Zn2SeTe (I-42d) | Stillinger-Weber (force field) | cell volume per atom: 26 Å^3/atom
FeO (Cmcm) | MACE-MPA-0 (machine-learned potential) (remark: doubtful) | cell volume per atom: 13 Å^3/atom [experimental value: FeO (R-3m): volume 10.04 Å³/atom (12 K, diffraction)]
Ti2CuAs4 (P-4m2) | DFT (LDA) | cell volume per atom: 16 Å^3/atom
Al$_{5}$CuRu$_{4}$ (P-6m2) | DFT-r2SCAN | cell volume per atom: 14 Å^3/atom
NbHfZrN$_{3}$ (P3m1), biaxially strained by -1.5% in the (0001) plane | DFT-PBEsol | cell volume per atom: 11 Å^3/atom
cubic TiS$_{2}$ | GFN1-xTB (tight binding) | cell volume per atom: 19 Å^3/atom [experimental value: TiS2 (C2/m): volume 39.12 Å³/atom (diffraction)]
InZr$_{2}$C (R3m) | DFT-r2SCAN | cell volume per atom: 18 Å^3/atom
BeCd$_{4}$Te$_{5}$ (R3m) | MACE-MPA-0 (machine-learned potential) | cell volume per atom: 34 Å^3/atom
AuIn2Sn2Sb (R-3m) | rMS-RPBEl | cell volume per atom: 26 Å^3/atom
2H-WSe$_{2}$ (P6$_{3}$/mmc), at 1.5 GPa | vdW-DF | cell volume per atom: 22 Å^3/atom [experimental value: WSe2 (P63/mmc) at ambient pressure: volume 20.26 Å³/atom (diffraction)]
TlAlK$_{2}$Te$_{4}$ (I-42m) | DFT-r2SCAN | cell volume per atom: 34 Å^3/atom
Ca$_{4}$SiGeO$_{8}$ (F222) | rigid-ion Morse (force field) | cell volume per atom: 14 Å^3/atom
ordered Zr$_{1.5}$Ti$_{1.5}$Te$_{2}$ (Amm2), uniaxial strain ε = +2% along [100] | HSE06+D3(BJ) | cell volume per atom: 22 Å^3/atom
Ba$_{2}$GeO$_{4}$ (I4/mmm), uniaxial strain ε = +2% along [001] | DFT-PBEsol | cell volume per atom: 15 Å^3/atom
c-BP | r2SCAN+D3(BJ) | cell volume per atom: 12 Å^3/atom [experimental value: volume 11.68 Å³/atom (diffraction)]
CaBaH$_{2}$O$_{2}$At$_{2}$ (Cm) | DFT-HSE06 | cell volume per atom: 26 Å^3/atom